Computed values

ZrWAlC (space group P6$_3$mc) by MACE-MPA-0 (machine-learned potential) -> single-crystal elastic constant C44 97.97 GPa, Poisson's ratio ν$_H$ in the Hill approximation 0.269, polycrystalline P-wave velocity 5.505 km/s, transverse wave speed c$_T$ in a polycrystalline solid 3.094 km/s, Θ$_D$ (elastic) 416.6 K
Sc$_2$AlN$_3$ (space group I4/mmm) by PBEsol -> ΔE$_f$ -1.7 eV atom⁻¹
cubic GaP, at the lattice parameters of AlP by SCAN -> hole effective mass (harmonic mean over directions) 0.215 m0 [experimental value: unstrained GaP (F-43m): hole mass = 0.5 m_e (mean value)]
HfSiC2 (space group P3m1) by PBE -> atomic volume 13 Å³/atom
AlB$_2$N$_3$ (space group I$\bar{4}$m2), (001) plane strained biaxially by +0.8% by MS2 (remark: doubtful) -> electron effective mass 0.38 m0
InGaAlP$_3$ (space group P3m1) by PBEsol -> electron effective mass 0.13 m0
L12 NbIr$_3$ by PBEsol -> B$_0$ 349 GPa
sphalerite-type CdTe, at a pressure of 1.5 GPa by WC -> calculated min. direct gap 0.799 eV [experimental value: CdTe (F-43m) at ambient pressure: band gap = 1.44 eV]
L12 Ni$_3$Si, [110] axis strained by -2.4%, remaining dimensions unchanged by LDA -> calculated band gap 0.0 eV [experimental value: unstrained Ni3Si (Pm-3m): band gap = 0 eV (metallic, no gap)]
rock-salt KCl (space group Fm-3m) by PBE -> modulus of rigidity (Hill average) 9.31 GPa, Hill-averaged Young's modulus 23.42 GPa, single-crystal elastic constant C11 36.13 GPa, single-crystal elastic constant C12 6.11 GPa, single-crystal elastic constant C44 6.69 GPa [experimental value: shear modulus = 9.6 GPa (polycrystal, 298 K), Young's modulus = 23 GPa (polycrystal, 298 K), C11 = 40.7 GPa (cubic, 298 K), C12 = 6.9 GPa (295 K), C44 = 6.42 GPa (sylvite, single crystal, bending and torsion)]
rutile SnO$_2$ by revPBE+D3(BJ) -> calculated min. direct gap 0.317 eV [experimental value: band gap = 3.47 eV (298 K)]
ordered Rb$_{0.5}$Li$_{0.5}$I (space group P4/mmm) by HSE06@PBE -> calculated band gap 4.1 eV
Pd$_2$Si (space group Fm$\bar{3}$m) by PBEsol -> atomic volume 15 Å³/atom [experimental value: Pd2Si (P-62m): volume = 13.94 Å³/atom (diffraction)]
CdZn2Se3 (space group I-4m2) by PET-OMAD-S (machine-learned potential) -> atomic volume 24 Å³/atom
NaTiS2 (space group R-3m) by PBEsol -> atomic volume 17 Å³/atom [experimental value: volume = 17.87 Å³/atom (diffraction)]
hexagonal Ni$_3$N by r2SCAN -> atomic volume 10 Å³/atom
CuNiAl$_2$ (space group Fm$\bar{3}$m) by PBEsol -> ΔE$_f$ -0.5 eV atom⁻¹
AuCu3-type YIn3 (space group Pm-3m), +1% biaxial strain in the (001) plane by PET-OMat-S (machine-learned potential) (remark: without LO-TO splitting) -> highest Γ-point phonon frequency 153 cm^-1
antifluorite Na2S (space group Fm-3m), at 4 GPa by LDA (VWN) (remark: doubtful) -> hole effective mass (harmonic mean over directions) 0.910 m0
BeHgS2 (space group R3m), +1.2% uniaxial strain along [0001] by PBE -> calculated band gap 0.9 eV
6H-SiC (space group P63mc), +2.4% biaxial strain in the (11-20) plane by MEAM (force field) -> atomic volume 11 Å³/atom [experimental value: unstrained SiC (6-layer polytype, P63mc): volume = 10.36 Å³/atom (diffraction)]
VWSi$_4$ (space group Cmmm) by r2SCAN -> B$_0$ 210 GPa
rock-salt LaS (space group Fm$\bar{3}$m), -2.4% (001) biaxial strain, out-of-plane dimension fixed by PET-OMat-S (machine-learned potential) -> elastic strain energy 20.31 meV/atom, half-trace of the in-plane stress tensor (compression negative) -5.799 GPa
bcc Cr by PBEsol -> B$_0$ 284 GPa [experimental value: bulk modulus = 160.2 GPa]